Calculated properties

According to r²SCAN, tetragonal Hf2RuAu2 (I4/mmm) has a computed band gap Eg of 0.00 eV.
According to GGA-PBE, Eu2CuS3 (Cmcm) has a computed band gap Eg of 0.00 eV.
Experimentally, NiO (rock salt, Fm-3m) has a band gap of 3.7 eV. At the HSE level, hexagonal NiO (nickel oxide) (P6_3/mmc) shows a computed band gap Eg of 4.38 eV.
According to GGA-PBE, cubic Ti4Re3Ru (Im-3m) has a computed band gap Eg of 0.00 eV.
According to r²SCAN+rVV10, Tl2Cu2SnSe4 (P42/mcm) has a computed band gap Eg of 0.00 eV.
According to r²SCAN, Li2GeAs (R-3m) has a computed band gap Eg of 0.00 eV.
According to HSEsol, CsKNaSb (P-3m1) has a computed band gap Eg of 1.02 eV.
At the GGA-PBEsol level, LaAuSn (P63mc) shows a computed band gap Eg of 0.00 eV.
According to r²SCAN, tetragonal Sr2VH2O2 (I4/mmm) has a computed band gap Eg of 0.00 eV.
According to r²SCAN+rVV10, Cs2AuP7 (P1) has a computed band gap Eg of 1.78 eV.
Measurements on ZnIn2S4 (Fd-3m) find a band gap of 2.4 eV (spinel, 80 K, photoluminescence and resonant Raman). According to r²SCANh, cubic zinc indium sulfide (Fd-3m) has a computed band gap Eg of 2.53 eV.
Experimentally, CuPS3 (P42/mnm) has a band gap of 2.2 eV (298 K, UV-vis diffuse reflectance). At the r²SCAN level, tetragonal CuPS3 (P4_2/mnm) shows a computed band gap Eg of 1.41 eV.
At the r²SCAN0 level, scheelite-type CaZnF4 shows a computed band gap Eg of 9.03 eV.
According to HSE, cubic Na6SbOI (F-43m) has a computed band gap Eg of 0.85 eV.
At the HSEsol level, hexagonal CsCaBi (P-62m) shows a computed band gap Eg of 0.00 eV.
According to HSE, orthorhombic BOF (boron oxyfluoride) (Pca2_1) has a computed band gap Eg of 11.32 eV.
At the an optimally tuned hybrid with spin-orbit coupling level, trigonal Ba3Bi2Si3O12 (P-3) shows a computed band gap Eg of 5.14 eV.
According to r²SCAN+rVV10, orthorhombic CuSiO2F2 (Cmcm) has a computed band gap Eg of 1.95 eV.
At the PBE0 level, rhombohedral RbKMgF4 (R3m) shows a computed band gap Eg of 8.42 eV.
Experiment gives CoAl2O4 (Fd-3m) a band gap of 3.9 eV (powder, nanostructure, diffuse reflectance). According to r²SCAN, CoAl2O4 (Fd-3m) has a computed band gap Eg of 2.19 eV.
According to r²SCAN, RbBiIn2O6 (R-3) has a computed band gap Eg of 2.16 eV.
At the r²SCAN+rVV10 level, rhombohedral In2Nb3S6 (R32) shows a computed band gap Eg of 0.00 eV.
According to r²SCAN, tetragonal CsCo2Se2 (I4/mmm) has a computed band gap Eg of 0.33 eV.
According to r²SCAN, triclinic Li7Cr2Mn4P6 (P1) has a computed band gap Eg of 0.00 eV.
At the HSE level, hexagonal Sc2CS (P6_3/mmc) shows a computed band gap Eg of 0.39 eV.
According to DD-r²SCANH, CaBeF4 (I41/amd) has a computed band gap Eg of 14.32 eV.
At the GGA-PBEsol level, orthorhombic Y2NiGe2 (Immm) shows a computed band gap Eg of 0.00 eV.
At the an optimally tuned hybrid level, LiAlS2 (Pna21) shows a computed band gap Eg of 6.44 eV.
According to HSE, orthorhombic Ba2NF (Cccm) has a computed band gap Eg of 1.20 eV.
According to HSE, cubic RbPaF6 (Fm-3m) has a computed band gap Eg of 7.02 eV.
At the GGA-PBE level, hexagonal ScBeC (P6_3/mmc) shows a computed band gap Eg of 0.00 eV.
At the HSE level, Fr2MgSnTe4 (Fddd) shows a computed band gap Eg of 1.99 eV.